[GW (G₀W₀@r2SCAN)] Al2 Ge1 S1 (I4̄2d, #122), (110) facet, 7.9 Å thick layer: computed smallest direct gap = 1.970 eV
[r2SCAN meta-GGA] Cd1 Cu2 S4 Si1 (Pmn2₁, #31), germanium incorporated on the copper sublattice, 1 of 8 replaced: substitution energy = 2.8 eV
[r2SCAN meta-GGA] WAlO4 (C2/m): energy of formation = -2.7 eV/atom
[N12-SX] ScInAl6N8 (P3m1), neutral Al vacancy (site 3 of 6), 48-atom cell: computed widest gap near the Fermi level = 0.771 eV, computed gap between filled and empty levels = 0.467 eV, net spin moment of the cell = 3 μB, largest spin moment on one atom = 0.528 μB
[DFT-LDA] In5 Sc4 Ti1 (P4/mmm, #123): density of states within about 0.2 eV of the Fermi level = 1.062 states/eV per atom, largest spin moment on one atom = 0.003 μB
[HISS] Cs1 Fe2 Se3 (Cmcm, #63): largest spin moment on one atom = 2.966 μB; vs measured: ordered moment = 1.71 μB (for Fe, at 4 K, by neutron diffraction, on a single crystal)
[HISS] Cl1 Sc1 Se1 (Pmmn, #59), sheet, 2-layer: ionization energy = 6.9 eV
[optB88-vdW] Heusler ZrPd₂Sn: density of states within about 0.4 eV of the Fermi level = 0.469 states/eV per atom
[HSE06 hybrid DFT] Ca2 P3 Pt7 Sc1 (I4̄m2, #119), neutral vacant phosphorus site (4-fold site), supercell size: 26 atoms: density of states within about 0.4 eV of the Fermi level = 0.311 states/eV per atom
[rVV10] VSe2 (Cmce), sheet, 4 layers: mean distance to the nearest neighbour = 2.524 Å, height between the outermost atoms = 22.42 Å, mean spacing of the layers = 6.402 Å
[DFT (PBEsol)] SrAu2ZnGa (F222): computed band gap = 0.0 eV
[rMGGAC] Nb1 S6 Sn2 (R3̄, #148), sheet, 1-layer: density of states within about 0.2 eV of the Fermi level = 0.270 states/eV per atom